Computed values

crystal  space group  system  theory  remark  result  measured
CrSe  P63/mmc  -  PBEsol+SOC  -  electronic density of states near the Fermi level (within about 0.2 eV) 0.718 states/eV per atom; largest atomic spin magnetic moment 3.157 μB; highest atom-resolved orbital moment mL in absolute value 0.007 μB  ordered moment = 2.9 μB (powder, for Cr, in the basal plane, neutron diffraction)
MoWCo4Ni2  Cmmm  +2.4% biaxial strain in the (010) plane, other dimensions held  DFT-PBEsol  -  electronic density of states near the Fermi level (within about 0.2 eV) 1.279 states/eV per atom; energy difference ΔE with respect to the unstrained lattice 24.06 meV atom⁻¹; half-trace of the in-plane stress tensor (compression negative) 13.27 GPa  -
HfTaNbWC4  Cm, #8  uniaxial ε_[001] = -1.5%, ε⊥ = 0  DFT-HSE06  -  electronic density of states near the Fermi level (within about 0.2 eV) 0.239 states/eV per atom; energy difference ΔE with respect to the unstrained lattice 5.065 meV atom⁻¹; applied uniaxial stress (σ > 0 for tension) -9.932 GPa  -
ZrCoGe  P63/mmc  -  DFT-r2SCAN  -  electronic density of states near the Fermi level (within about 0.2 eV) 0.806 states/eV per atom  -
CaCuAs  I4_1md, #109  -  SCAN  -  electronic density of states near the Fermi level (within about 0.2 eV) 0.246 states/eV per atom  -
Re3Si  Fm-3m, #225  -  DFT-HSE06  -  electronic density of states near the Fermi level (within about 0.2 eV) 0.485 states/eV per atom; Fermi velocity averaged over the Fermi surface 4.617 10⁵ m/s; G_Hill 66.33 GPa; VRH Young's modulus 187.2 GPa; elastic stiffness constant C11 446.0 GPa; elastic stiffness constant C12 304.1 GPa  -
MnCo  Pm-3m  +1.5% uniaxial strain along [001]  MS1  -  electronic density of states near the Fermi level (within about 0.2 eV) 0.699 states/eV per atom; Fermi velocity averaged over the Fermi surface 3.803 10⁵ m/s; near-EF spin polarization 79.37 %; largest atomic spin magnetic moment 3.023 μB; energy difference ΔE with respect to the unstrained lattice 1.482 meV atom⁻¹; applied uniaxial stress (σ > 0 for tension) 3.399 GPa  -
PtRhNiAl3  P4mm, #99  -1.2% [110] uniaxial strain  r²SCAN+rVV10  -  electronic density of states near the Fermi level (within about 0.2 eV) 0.314 states/eV per atom; energy difference ΔE with respect to the unstrained lattice 0.927 meV atom⁻¹; applied uniaxial stress (σ > 0 for tension) -1.951 GPa  -
RhAgCu2  Pmm2, #25  -  WC  -  electronic density of states near the Fermi level (within about 0.2 eV) 0.706 states/eV per atom  -
CuAg6Sb2  P-62m, #189  -  DFT-r2SCAN  doubtful  electronic density of states near the Fermi level (within about 0.2 eV) 0.319 states/eV per atom  -
Ni7Ge  P-6m2, #187  (0001) biaxial strain, ε∥ = +3.6%, ε⊥ = 0  rVV10  -  electronic density of states near the Fermi level (within about 0.2 eV) 1.695 states/eV per atom; near-EF spin polarization -69.20 %; largest atomic spin magnetic moment 0.686 μB; energy difference ΔE with respect to the unstrained lattice 35.52 meV atom⁻¹; half-trace of the in-plane stress tensor (compression negative) 12.43 GPa  -
Sc3O  P6_3/mcm, #193  -  HSE12s+SOC  -  electronic density of states near the Fermi level (within about 0.2 eV) 0.664 states/eV per atom  -
BaMgIn3  I-4m2, #119  -  DFT-PBEsol  -  electronic density of states near the Fermi level (within about 0.2 eV) 0.322 states/eV per atom  -
Zr4InBi  Cmmm  +3% biaxial strain in the (100) plane, other dimensions held  MVS  -  electronic density of states near the Fermi level (within about 0.2 eV) 0.596 states/eV per atom  -
SnSe  P6_3/mmc, #194  same cell size and shape as SnS  rSCAN  -  electronic density of states near the Fermi level (within about 0.2 eV) 0.201 states/eV per atom; Fermi velocity averaged over the Fermi surface 7.257 10⁵ m/s  -
Ti2PSn  P63/mmc  -  MS2  -  electronic density of states near the Fermi level (within about 0.2 eV) 0.808 states/eV per atom  -
Ge4SiC  P3m1, #156  under 10 GPa  DFT-r2SCAN  -  electronic density of states near the Fermi level (within about 0.2 eV) 0.137 states/eV per atom  -
ZrNi2In5  I4/mmm, #139  (001) biaxial strain, ε = +1.5%  LAK  -  electronic density of states near the Fermi level (within about 0.2 eV) 0.367 states/eV per atom  -
CuSb  P21/m  at 2 GPa  optB88-vdW  -  electronic density of states near the Fermi level (within about 0.2 eV) 0.406 states/eV per atom; Fermi velocity averaged over the Fermi surface 9.679 10⁵ m/s  -
La2Ir3CuAl4  P-4m2  -  DFT-PBEsol  -  electronic density of states near the Fermi level (within about 0.2 eV) 0.740 states/eV per atom  -
Ta3B2  P4/mbm, #127  -  OFR2  -  electronic density of states near the Fermi level (within about 0.2 eV) 0.260 states/eV per atom  -
AlB2-type MoB2  -  -  WC  -  electronic density of states near the Fermi level (within about 0.2 eV) 0.492 states/eV per atom; Fermi velocity averaged over the Fermi surface 6.385 10⁵ m/s  -
Ta4Pd  I4/m, #87  -  DFT-PBEsol  -  electronic density of states near the Fermi level (within about 0.2 eV) 0.889 states/eV per atom; G_Hill 67.25 GPa; VRH Young's modulus 182.4 GPa; elastic stiffness constant C11 296.7 GPa; elastic stiffness constant C12 158.5 GPa; elastic stiffness constant C13 178.7 GPa  -
Ru2CoPt4Cu  P4/mmm  -  DFT-PBEsol  -  electronic density of states near the Fermi level (within about 0.2 eV) 1.168 states/eV per atom; near-EF spin polarization -6.87 %; largest atomic spin magnetic moment 1.819 μB; local orbital moment on the most magnetic species 0.040 μB; G_Hill 118.0 GPa; VRH Young's modulus 308.6 GPa  -